First-principles data

Compound; Space group; measured; Method; Cell volume per atom [Å³/atom]
tetragonal CuRu2Ti; P4/mmm, no. 123; -; SevenNet-l3i5 (machine-learned potential); 14
orthorhombic ordered ScTa0.5Nb0.5O4; C222, no. 21; -; r2SCAN; 13
Cs2Rb2Au7Sn2; R3m; -; PBEsol; 30
LiH; Fm-3m; volume = 8.16 Å³/atom (diffraction); PBEsol+D3(BJ); 7
rhombohedral Ga2Se2Te; R-3m, no. 166; Ga2Se2Te (I41md): volume = 28.26 Å³/atom (diffraction); rev-vdW-DF2; 24
orthorhombic strontium zirconate; Pnma, no. 62; volume = 13.79 Å³/atom (diffraction); PBE; 14
orthorhombic NiPt5Ge3Si; Amm2, no. 38; -; r2SCAN; 15
triclinic Cd3Br2Cl4; P-1, no. 2; -; LDA; 24
SrAgAu4; Cmmm; -; PET-OMAD-S (machine-learned potential); 21
NbP; I41md; -; PET-OMAD-S+D3(BJ) (machine-learned potential); 15
monoclinic ordered In0.5Ga0.5S0.5Se0.5; Cm, no. 8; -; r2SCAN+D3(BJ); 25
Sc2O3; R-3c; Sc2O3 (Ia-3): volume = 11.80 Å³/atom (diffraction); MACE-MPA-0 (machine-learned potential); 12
rhombohedral Sb2SeTe2; R3m, no. 160; Sb2SeTe2 (R-3m): volume = 30.32 Å³/atom (302 K, diffraction); PBE+D3(BJ); 30
orthorhombic NbZrTi2Ge2Si6; C222, no. 21; -; r2SCAN+D3(BJ)-ATM; 15
K2PdCl4; P4/mmm; volume = 28.77 Å³/atom (diffraction); PBEsol; 29
tetragonal Al2BiLaO6; I-42m, no. 121; -; PBE; 11
tetragonal Mn2As; P4/nmm; volume = 14.86 Å³/atom (diffraction); PBE; 14
Ga3PAsSb; Cm; -; PBEsol; 24
rhombohedral CuHFCl; R3m, no. 160; -; PBE+D3(BJ); 17
LiS; P63/mmc; -; PBE+D3(BJ); 15
cubic BiRuY; F-43m, no. 216; -; PBE; 25
Sb2S2Te; Cm; -; r2SCAN+D4; 27
monoclinic ordered Al0.5In0.5B3P2Sb2; Cm, no. 8; -; PBE; 18
PdPtSe2S2; P-1; -; PBEsol; 21
rhombohedral ordered In0.4Ga0.2Al0.4Sb; R3m, no. 160; -; PBE; 33
monoclinic Ti4CN; C2/m, no. 12; -; MACE-MPA-0 (machine-learned potential); 13
α-germanium monosulfide; -; volume = 20.48 Å³/atom (diffraction); rev-vdW-DF2; 21
monoclinic ordered K0.75Rb0.25TaO3; C2, no. 5; -; PBEsol; 16
orthorhombic ordered In0.5Ga0.25Al0.25As; Pmm2, no. 25; -; PBE+D3; 26
cubic sodium hydride; Fm-3m, no. 225; volume = 14.53 Å³/atom (diffraction); PBE; 14
trigonal NiCuS2; P3m1, no. 156; -; r2SCAN; 16
cubic LiPd2Mn; Fm-3m, no. 225; -; PBEsol; 14